First-principles data

formula	symmetry	case	experimental value	method	remark	volume [Å³ per atom]
tetragonal RbMg4Sb3	P4/mmm	-	-	optB86b-vdW	-	30.7
rhombohedral Ga2Al3P3As2	R3m	-1% biaxial strain in the (0001) plane	-	r²SCAN	-	21.1
monoclinic zirconium(IV) nitride	C2/m	-	Zr3N4 (I-43d): volume = 10.94 Å³/atom (diffraction)	r²SCAN	-	13.6
tetragonal Y2SiTe	P4/mmm	-	-	DFT-LDA	-	25.5
tetragonal ScZrGa	P4/nmm	-	-	DFT-LDA	-	19.3
tetragonal TaNb5In2	I4/mmm	-	-	PET-OMAD-S (machine-learned potential)	-	18.4
monoclinic Hf2S3Se	C2/m	-	-	rVV10	-	24.1
xenotime-type gadolinium arsenate	-	-	-	PET-OMat-S (machine-learned potential)	-	14.1
tetragonal Sr4BaS5	I4/mmm	-	-	WC	-	28.0
orthorhombic SnSi5	Imm2	-	-	r²SCAN	-	22.2
Ba2OsBiO6	R-3	+1.5% uniaxial strain along [1-100]	-	r2SCAN+D3(BJ)	not the ground state	15.3
B2 NiMn	Pm-3m	-	volume = 13.23 Å³/atom (diffraction)	PET-OMat-S (machine-learned potential)	-	12.4